Simulation summary

RPA@r²SCAN gives HfTiS4 (P-6m2) (1 + 1 superlattice) a formation energy of -1.45 eV per atom.
PBEsol predicts that AgLaO₃ (Ama2) has a formation energy of -1.92 eV per atom.
HSE06 gives NbRuCoAl (F-43m) (remark: doubtful: it includes the strain energy of another functional's geometry) a formation energy of -0.69 eV per atom.
PBEsol predicts that CuMoNbTi (Pmmm) (1/1 superlattice) has a formation energy of -0.07 eV per atom.
SevenNet-0+D3(BJ) (machine-learned potential) gives InAlGa₂Se₂S₂ (P3m1) (1/1 superlattice) a formation energy of -0.65 eV per atom.
rev-vdW-DF2 gives a sheet of Po3Bi2 a formation energy of -0.04 eV per atom.
HSE06 gives Ga₆CdLiCa₂ (P4̄m2) (2/2 superlattice) (remark: doubtful: it includes the strain energy of another functional's geometry) a formation energy of -0.39 eV per atom.
PBEsol gives BiAl₃Te₂ (I4/mmm) a formation energy of -0.11 eV per atom.
TM predicts that InAu₃Cu₃Ag (P3m1) (2/2 superlattice) (remark: doubtful: it includes the strain energy of another functional's geometry) has a formation energy of -0.01 eV per atom.
PBEsol predicts that epsilon-Cu3Sn (Pmmn) has a formation energy of -0.02 eV per atom. Experiment gives it a formation enthalpy of -0.085 eV/atom (orthorhombic Cu3Ti type).
rVV10 gives AuCuS₂F₂ (P2/c) (2/2 superlattice) a formation energy of -0.75 eV per atom.
PBEsol predicts that B19 IrW has a formation energy of -0.31 eV per atom.
vdW-DF3-opt1 predicts that Cu6InSn (P4/nmm) (2 + 2 superlattice) has a formation energy of 0.04 eV per atom.
MS2 gives AlWTa₂ (P4/mmm) (remark: doubtful: it includes the strain energy of another functional's geometry) a formation energy of -0.10 eV per atom.
MACE-MPA-0 (machine-learned potential) predicts that RhTa₃ (Pm3̄n) has a formation energy of -0.32 eV per atom.
LDA predicts that WS2 (R-3m) (remark: doubtful: it includes the strain energy of another functional's geometry) has a formation energy of -0.81 eV per atom. In the lab, WS2 (P63/mmc) shows a formation enthalpy of -259.4 kJ/mol, or -0.8962 eV/atom (thermochemical tables).
SOGGA predicts that antiperovskite SnCa₃O (Pm3̄m) has a formation energy of -1.67 eV per atom.
MS2 predicts that Ir₆MoMn (P6̄m2) (1/1 superlattice) (remark: doubtful: it includes the strain energy of another functional's geometry) has a formation energy of -0.24 eV per atom.
HSE06 gives NiCoPdPt₃Ge₆ (Pm) a formation energy of -0.35 eV per atom.
r2SCAN predicts that PtCuSc₃ (P2/c) (2/2 superlattice) has a formation energy of -0.64 eV per atom.
LDA predicts that BaSr2CaIr4 (Pm) (1 + 1 superlattice) (remark: doubtful: it includes the strain energy of another functional's geometry) has a formation energy of -0.11 eV per atom.
PBEsol predicts that ruthenium dioxide (Pa3̄) has a formation energy of -1.11 eV per atom. Experimentally, RuO2 (P42/mnm) has a formation enthalpy of -313.5 kJ/mol, or -1.083 eV/atom (298.15 K, solid-electrolyte emf with measured heat capacities).
SCAN+rVV10 gives Li₂Ni₃Cu₃ (R3̄m) (1/1 superlattice) a formation energy of 0.04 eV per atom.
HSE06 gives SnIn₂ZnSr (I4mm) (remark: doubtful: it includes the strain energy of another functional's geometry) a formation energy of -0.35 eV per atom.